First-principles data

formula  symmetry  case  theory  cell volume per atom [A^3/atom]  measured
calcium phosphide Ca₂P  R-3m  (0001) biaxial strain, ε = -1%  PBE+D3(BJ)  32  -
orthorhombic strontium stannate  Pnma  -  DFT-PBEsol  13  volume = 13.13 Å³/atom (diffraction)
cubic perovskite lead metastannate  Pm-3m  pressurized to 4 GPa  revTPSS  13  PbSnO3 (Fd-3m) at ambient pressure: volume = 15.39 Å³/atom (diffraction)
tantalum vanadium oxide TaVO₅  Pnma  (001) biaxial strain, ε = -3.6%  PET-OMat-S+D3(BJ) (machine-learned potential)  16  unstrained TaVO5 (Pnma): volume = 16.19 Å³/atom (diffraction)
Ni-Ir compound NiIr  Imma  -  DFT-PBE  13  -
Fe  I4/mmm  -  DFT (r2SCAN)  11  Fe (Im-3m): volume = 11.73 Å³/atom (diffraction)
Sn₂SSe  P4/mmm  -  PET-OMat-S (machine-learned potential)  26  -
titanium zirconium molybdenum carbide Ti₂ZrMoC₄  C2/m  (001) biaxial strain, ε = -0.5%  DFT (r2SCAN)  11  -
magnesium zinc oxide Mg₇ZnO₈  P2/m  -  rigid-ion Morse (force field)  9  -
beta-potassium bismuth sulfide  -  -  revPBE  29  volume = 27.18 Å³/atom (293 K, diffraction)
CuAu-ordered GaInSb₂  P-4m2  -  DFT (LDA)  31  -
cobalt gallium fluoride CoGaF₅  Cmcm  -  PBE+U  13  -
PrBa₂SbO₆  Fm-3m  (110) biaxial strain, ε = +2.4%  DFT-PBEsol  16  -
yttrium scandium indium nitride YScInN₃  P3m1  -  DFT-PBEsol  13  -
tin silicide SnSi₅  P3m1  -  PET-MAD-S 1.6 (machine-learned potential)  22  -
GaAlNP  Pmm2  -  SevenNet-0 (machine-learned potential)  16  -
Mg  R-3m  -  PET-OMat-S (machine-learned potential)  23  Mg (P63/mmc): volume = 23.79 Å³/atom (diffraction)
Sc2InAl2N5  Imm2  Imm2 order with 68% unlike pairs  DFT-PBEsol  10  -
V5C2N3  R-3m  -  DFT-PBE  9  -
Mn-Au compound MnAu  Pm-3m  -  PET-OMat-S (machine-learned potential)  17  -
W2TiMoSe8  Pmm2  -  r2SCAN+D3(BJ)  21  -
BAl₃N₄  Cm  -  DFT (r2SCAN)  9  -
GeSi₃C₄  P3m1  +1.5% [0001] uniaxial strain  DFT-PBEsol  11  -
Mg2TiGeO6  R3  -0.5% uniaxial strain along [0001]  DFT (LDA)  10  -